Computed values

NbSeS (P3m1), periodic 3/3 multilayer
functional: r²SCAN+D3(BJ)
density ρ: 5.461 g/cc
mean nearest-neighbour (NN) spacing: 2.527 angstrom
a: 3.394 angstrom
c: 18.64 angstrom
mean nearest-neighbour (NN) distance of selenium for a coordination number of 3: 2.592 angstrom
mean nearest-neighbour (NN) distance of sulfur for a coordination number of 3: 2.479 angstrom

Y4Ru2Zn2BC (Pmma), 2 + 2 superlattice
functional: PBEsol
ΔE_f: -0.33 eV atom⁻¹

Ti8CoIr (P4/m), 1 + 1 superlattice
functional: SG4
density of states within about 0.4 eV of the Fermi energy: 1.241 states/eV per atom

platinum indium gallium silicide (Pt2InGaSi2) (P-4m2), periodic 1/1 multilayer
functional: r2SCAN
density ρ: 9.855 g/cc
mean nearest-neighbour (NN) spacing: 2.543 angstrom
a: 4.160 angstrom
c: 6.143 angstrom
mean nearest-neighbour (NN) distance of gallium for a coordination number of 10: 2.890 angstrom
mean nearest-neighbour (NN) distance of indium for a coordination number of 10: 2.890 angstrom

lanthanum potassium fluoride (LaKF4) (P4/mmm)
functional: PBEsol
lowest photon energy hν with α ≥ 10 μm⁻¹: 7.073 eV
reflectance R at λ = 589 nm: 5.062 %
589 nm refractive index: 1.581
k at 589 nm: 0.000
193 nm refractive index: 1.822
k at 193 nm: 0.000

Pb2SeS (R-3m), periodic 1/1 multilayer
functional: SevenNet-0 (machine-learned potential)
bulk modulus K: 46 GPa

MnCu5 intermetallic (Amm2)
functional: HSE06
remark: not the ground state; doubtful: it includes the strain energy of another functional's geometry
ΔE_f: 0.05 eV atom⁻¹

lanthanum zirconium silicide (LaZr2Si) (Cmcm)
functional: r2SCAN
a: 4.306 angstrom
cell parameter along the b axis: 21.42 angstrom
c: 4.312 angstrom
density ρ: 5.837 g/cc
mean nearest-neighbour (NN) spacing: 3.002 angstrom
mean nearest-neighbour (NN) distance of zirconium for a coordination number of 10: 3.090 angstrom

zirconium niobium carbide (ZrNbC) (P3m1), periodic 1/1 multilayer
functional: PBEsol+SOC
calculated energy band gap: 0.00 eV

TaPd3 (Pmmn)
functional: r2SCAN
ΔE_f: -0.47 eV atom⁻¹
measured: TaPd3 (I4/mmm): formation enthalpy = -144.4 kJ/mol, or -0.3742 eV/atom (direct synthesis calorimetry at 1473 K)

In4SeS (Amm2)
functional: r2SCAN
a: 6.029 angstrom
cell parameter along the b axis: 4.038 angstrom
c: 12.73 angstrom
density ρ: 6.111 g/cc
mean nearest-neighbour (NN) spacing: 2.824 angstrom
mean nearest-neighbour (NN) distance of selenium for a coordination number of 6: 2.912 angstrom

W3Sn intermetallic (Pm-3n)
functional: SCAN
mean atomic volume: 16.3 A^3/atom

cobalt nickel nitride (Co4Ni4N) (I4/mmm), periodic 1/1 multilayer
functional: LDA
magnetic moment per atom: 0.81 Bohr magnetons per atom

CoB (Pnma)
functional: PBEsol
a: 5.078 angstrom
cell parameter along the b axis: 3.051 angstrom
c: 3.882 angstrom
density ρ: 7.703 g/cc
mean nearest-neighbour (NN) spacing: 1.952 angstrom
mean nearest-neighbour (NN) distance of cobalt for a coordination number of 7: 2.090 angstrom
measured: a = 5.25, b = 3.042, c = 3.956 Å (powder X-ray diffraction, on the paper's own axes), density = 7.25 g/cm³ (orthorhombic)

Nb5Cr (Cmmm)
functional: AM05
calculated energy band gap: 0.00 eV

thallium silver sulfide (TlAgS) (P4/nmm)
functional: r2SCAN
electron band mass: 0.20 m_e